Q: What does optPBE-vdW give for NiWO4 in P2/c (remark: not the ground state)?
A: The largest atomic spin magnetic moment is 1.548 μB.
When NiWO4 (P2/c) is measured, the ordered moment is 2.25 μB (for Ni, by neutron diffraction, on a single crystal).

Task: estimate the optB88-vdW result for the point defect Cl_{O} (6-fold site) in Ba3SrNb2O9 in P-3m1 (1-in-18 replacement) (remark: doubtful).
Answer: total magnetization of the cell 0.366 μB and largest atomic spin magnetic moment 0.106 μB

Task: estimate the DFT (r2SCAN) result for the point defect Ag_{In} (8-fold site) in In10Sn4Bi in I4/m (1-in-20 replacement).
Answer: average DOS within approximately ±0.4 eV of the Fermi level 0.356 states/eV per atom

Q: What does SevenNet-l3i5 (machine-learned potential) give for the point defect Cd_{Zr} in B1 zirconium(IV) carbide (1-in-16 replacement)?
A: The substitution energy is 5.6 eV.

Task: estimate the r²SCAN+rVV10 result for a neutral H interstitial in MnWO4 in Cmcm (36-atom cell) (remark: not the ground state).
Answer: theoretical largest gap near EF 1.166 eV and theoretical ε(lowest unoccupied) − ε(highest occupied) 1.166 eV

Q: What does DFT-LDA give for the point defect Zn_{P}^{0} (4-fold site) in Ca3Cu2Zn2P4 in P-3m1 (44-atom supercell, referenced to the pure elements) (remark: doubtful: it includes the strain energy of another functional's geometry)?
A: The formation energy E_f is 2.5 eV.

Q: What does hybrid DFT (HSE06) give for Ba2ScN4 in I4/mmm?
A: The theoretical band-gap energy is 0.0 eV.

Task: estimate the DFT (r2SCAN) result for the (100) surface of Ba4Sr4Ca5 in I4/m (22.2 Å film).
Answer: theoretical band-gap energy 0.0 eV

Q: What does SevenNet-0 (machine-learned potential) give for ScAlGeSe in I-4m2 (remark: doubtful)?
A: The Sc2GeSe–Al2GeSe mixing energy (P4/mmm endmembers as reference) is 10.70 meV/atom.

Task: estimate the rVV10 result for ordered Sn0.5Ge0.5In2Te4 in C2/m.
Answer: average DOS within approximately ±0.4 eV of the Fermi level 0.366 states/eV per atom, modulus of rigidity (Hill average) 10.69 GPa, VRH-averaged elastic modulus E 28.98 GPa and Poisson's ratio (Voigt–Reuss–Hill average) 0.356

Q: What does PBEsol+D3 give for Ag2CdSnS3Se in Cm (remark: doubtful: it includes the strain energy of another functional's geometry)?
A: The formation energy from the elements is -0.4 eV/atom.

Q: What does DFT (PBEsol) give for the (110) surface of ZrNb4Mn5 in P4/mmm (8.6 Å film)?
A: The average DOS within approximately ±0.2 eV of the Fermi level is 0.897 states/eV per atom, the spin polarization near the Fermi level is -32.50 % and the largest atomic spin magnetic moment is 1.791 μB.

Task: estimate the DFT (r2SCAN) result for CsNa2Bi in Pmmn.
Answer: lattice parameter a 5.503 Å, unit-cell edge length b 7.721 Å and unit-cell edge length c 7.757 Å

Q: What does PET-OMAD-S (machine-learned potential) give for HgAl2Te2Se2 in P1?
A: The modulus of rigidity (Hill average) is 17.84 GPa, the VRH-averaged elastic modulus E is 45.01 GPa, the highest zone-center phonon frequency of the computed cell is 356.2 cm^-1, the Poisson's ratio (Voigt–Reuss–Hill average) is 0.261, the polycrystalline longitudinal sound velocity is 3.155 km/s and the polycrystalline transverse sound velocity is 1.793 km/s.

Task: estimate the DSH result for Se2S in C2.
Answer: theoretical largest gap near EF 2.433 eV and theoretical ε(lowest unoccupied) − ε(highest occupied) 2.433 eV

Task: estimate the DFT (PBEsol) result for Fe4Co in Fmmm.
Answer: V/N 11 Å^3/atom

Q: What does DFT (PBEsol) give for the (10-11) face of RuIr4 in R-3m (9.3 Å slab)?
A: The E_surf is 3.3 J m⁻².

Task: estimate the hybrid DFT (HSE06) result for a (100) film of SrMgAg5 (about 7 Å thick) (remark: doubtful).
Answer: work function φ 3.9 eV

Q: What does mBEEF give for the (010) face of CsRbO2Cl in Cm (4.9 Å slab)?
A: The average DOS within approximately ±0.2 eV of the Fermi level is 2.087 states/eV per atom.

Task: estimate the DFT-LDA result for the point defect Hg_{Sb} (site 2 of 3) in Ge2BiSb3Te8 in Cm (1-in-9 replacement) (remark: doubtful: it includes the strain energy of another functional's geometry).
Answer: substitution energy 0.1 eV

Task: estimate the vdW-DF3-opt1 result for the (100) face of Ta4Mo3 in C2/m (15.2 Å slab) (remark: doubtful: it includes the strain energy of another functional's geometry).
Answer: E_surf 3.2 J m⁻²

Task: estimate the DFT-LDA result for a two-dimensional structure of MnS5F in P1 (1L).
Answer: magnetic moment per atom 0.5 μB per atom

Task: estimate the hybrid DFT (HSE06) result for the point defect Ru_{Mg} in geikielite (magnesium titanium trioxide) in R-3 (1-in-8 replacement) (remark: doubtful).
Answer: theoretical largest gap near EF 2.576 eV
When undoped MgTiO3 (R-3) is measured, the band gap is 3.7 eV (298 K).

Task: estimate the hybrid DFT (HSE06) result for the (10-10) surface of MnNiSe2 in P-3m1 (12.6 Å film) (remark: doubtful).
Answer: largest atomic spin magnetic moment 4.434 μB